DFT results

Formula; Space group; Theory; Calculated energy gap [eV]; experiment
NaAsS2; P21/c; r²SCAN+rVV10; 1.53; band gap = 2.23 eV